Simulation summary

AgInTe2 (I-42d); PBEsol+D3(BJ); formation energy: -0.12 eV/atom [expt.: formation enthalpy -115.1 kJ/mol (powder, 298 K, solid-state EMF at 420-489 K)]
TaIrCu4 (F-43m); r2SCAN+SOC (remark: doubtful: it includes the strain energy of another functional's geometry); formation energy: -0.17 eV/atom